DFT results

| formula | space group | system | method | remark | result | experimental value |
|---|---|---|---|---|---|---|
| LiCuAsP3 | P-1 | temperature: 300 | r²SCAN+rVV10 | - | r2SCAN Boltzmann-transport lattice thermal conductivity κ_l along the best-conducting direction at room temperature 8.59 W/(m·K); directionally averaged lattice thermal conductivity κ_l at room temperature for a monoisotopic composition (Peierls–Boltzmann equation, r2SCAN) 6.72 W/(m·K); 4-phonon to total scattering rate ratio for heat-carrying modes (phonon BTE, r2SCAN, 300 K) 7.2 %; MFP below which phonons contribute 50% of κ_lat at room temperature (r²SCAN, BTE) 101.6 nm; κ_lat along the a axis at room temperature from the phonon Boltzmann equation in r2SCAN 6.46 W/(m·K); b-axis κ_l at room temperature obtained by solving the BTE with the r²SCAN functional 7.14 W/(m·K) | - |
| CaSb₂Te₄ | R3̄m | (0001) facet | r²SCAN+rVV10 | - | E_vac − E_VBM 5.32 eV | - |
| PdSi₆As₂ | R3̄m | - | r2SCAN | - | crystallographic density D_x 3.88 g cm⁻³; formation energy with respect to competing phases 119 meV atom⁻¹; E_coh 4.25 eV per atom; DOS(E_F) 0.22 per eV per atom | - |
| CoMg₃O₄ | R3̄m | double counting: following, kelvin: 600 | r²SCAN+DMFT at 600 K | - | minimum of the magnetic-ion character at the VBM and at the CBM (DMFT, 0 if gapless or if the gap is set by a wide band) 68 % | - |
| CuSb₂ | Fm3̄m | - | r²SCAN+rVV10 | - | crystallographic density D_x 7.34 g cm⁻³; formation energy with respect to competing phases 199 meV atom⁻¹; E_coh 3.04 eV per atom; DOS(E_F) 0.43 per eV per atom | - |
| Al₂CaSiS₆ | Cmce | - | r2SCAN | - | formation energy with respect to competing phases 29 meV atom⁻¹ | - |
| Zn₇HgCs₂₈P₁₄ | R3̄ | - | a fit to the RPA's screening (on r²SCAN's bands) | - | inverse screening length 1.06 Å⁻¹ | - |
| Al₄Be₁₆Rh₃Fe | P4̄3m | - | r2SCAN | - | calculated energy gap 0.00 eV | - |
| Mo₉In₂Ag₂S₁₁ | C2/c | temperature: 300 | Boltzmann equation in r²SCAN | - | r2SCAN average phonon linewidth-to-frequency ratio at room temperature 10.6 % | - |
| Au₅Na₃S₄ | Ccc2 | (100) facet | r2SCAN | - | γ_surf 0.32 J/m^2 | - |
| Cd₅Se₄S | P3m1 | - | r²SCAN+rVV10 | - | G 14 GPa; modulus of elasticity in tension 39 GPa | - |
| VTlTeO₆ | Cc | - | r²SCAN+U | - | crystallographic density D_x 6.33 g cm⁻³; formation energy with respect to competing phases -9 meV atom⁻¹ | - |
| HoScHg | Pnma | - | r2SCAN | - | Fermi velocity v_F 2.80 10⁵ m/s | - |
| vanadium(V) oxide | P4/nmm | - | HSE06 | - | calculated E_g^dir 2.20 eV | V2O5 (Pmmn): smallest direct gap = 2.3 eV (powder, diffuse reflectance) |
| Sn₃PtSe₄S₄ | P3̄m1 | - | r²SCAN+rVV10 | - | compression modulus 38 GPa | - |
| LaSb₉As | P4/nmm | - | r²SCAN+rVV10 | - | net magnetic moment μ 0.00 μ_B/atom | - |
| Rb6SrF8 | Fm-3m | - | a learned potential, at 300 K with vibrations, on a structure that the potential relaxed and DFT didn't | - | MLIP atomic volume at room temperature with phonon contributions 23.85 Å³/atom | - |
| Cd₄Mg₂LuLiTe₈ | P3m1 | - | r2SCAN | - | mean atomic volume 34.0 Å³/atom | - |
| GaRaSi₅ | Pnma | - | r2SCAN | - | compression modulus 72 GPa | - |
| Si₃F₁₀ | P1 | - | r²SCAN with independent particles and HSE06's gap, at 589 nm | - | refractive-index anisotropy Δn at 589 nm (when below the direct energy gap) 0.233; refractive index at 589 nm (for photon energies below the direct gap) 1.37 | - |
| Te3S | P3121 | (01-12) surface | r²SCAN+rVV10 | - | γ_surf 0.27 J/m^2 | - |
| BaAgP3 | R-3m | (01-12) surface | LDA | perhaps lowered by a distortion | γ_surf 0.37 J/m^2 | - |
| ZrRuTe | F-43m | (111) surface | r2SCAN | may be polar | γ_surf 1.59 J/m^2 | - |
| D03 WTa₃ | Fm3̄m | - | the bands' velocities (r²SCAN, with PBEsol's spin-orbit correction) | - | plasma frequency ω_p (r²SCAN, with any spin-orbit correction) 8.16 eV | - |